First-principles data

1. beta-pyrochlore CsO6Os2: r2SCANh magnetic moment 0.01 μB per atom
2. rhodium triarsenide in Im-3: r2SCAN+D3 volume 18.9 Å³/atom; vs lab value: volume = 18.86 Å³/atom (diffraction)
3. rhombohedral titanium(III) fluoride: r2SCAN0 volume 14.3 Å³/atom; vs lab value: volume = 14.53 Å³/atom (diffraction)
4. L12 trinickel aluminide: BLYP single-crystal elastic constant C33 217 GPa, single-crystal elastic constant C44 101 GPa, single-crystal elastic constant C66 101 GPa; vs lab value: C44 = 125 GPa (quoted from Yoo)
5. sursassite (Al3H3Mn2O14Si3): PBE0 spin moment per Mn atom 4.29 μB
6. 8H hexagonal perovskite Ba4LiO12Ta3: PBE+D3 volume 13.9 Å³/atom; vs lab value: volume = 13.91 Å³/atom (diffraction)
7. FeB-type TiSi in Pnma: HSEsol volume 14.3 Å³/atom
8. Th2Se5 in Pbcn: optB88-vdW length of lattice vector a 8.046 Å, unit cell dimension b 10.761 Å, c-axis length 8.046 Å; vs lab value: a = 7.922, b = 10.716, c = 7.938 Å (diffraction, on the paper's own axes)
9. AsS4Tl3 fangite: optB86b-vdW length of lattice vector a 8.906 Å, unit cell dimension b 10.811 Å, c-axis length 9.123 Å; vs lab value: a = 8.894, b = 10.855, c = 9.079 Å (diffraction, on the paper's own axes)
10. lanthanum copper oxytelluride in P4/nmm: PBE0 computed VBM–CBM gap 2.95 eV; vs lab value: band gap = 2.4 eV (powder, optical measurement)
11. rock-salt AgCl in Fm-3m: vdW-DF3-opt2 length of lattice vector a 5.512 Å; vs lab value: a = 5.55 Å
12. eulytite-type BGO: BEEF-vdW length of lattice vector a 10.763 Å; vs lab value: a = 10.527 Å (eulytite type)
13. hexagonal terbium indate in P6_3cm: r2SCAN+rVV10 volume 14.0 Å³/atom; vs lab value: volume = 14.14 Å³/atom (273 K, diffraction)
14. orthorhombic zinc monoantimonide in Pbca: r2SCANh computed VBM–CBM gap 0.76 eV; vs lab value: band gap = 0.51 eV (single crystal, 295 K, infrared absorption)
15. Ti4O7 in P-1: optB86b-vdW magnetic moment 0.07 μB per atom
16. B2 ScRh in Pm-3m: rev-vdW-DF2 length of lattice vector a 3.204 Å; vs lab value: a = 3.204 Å (CsCl type)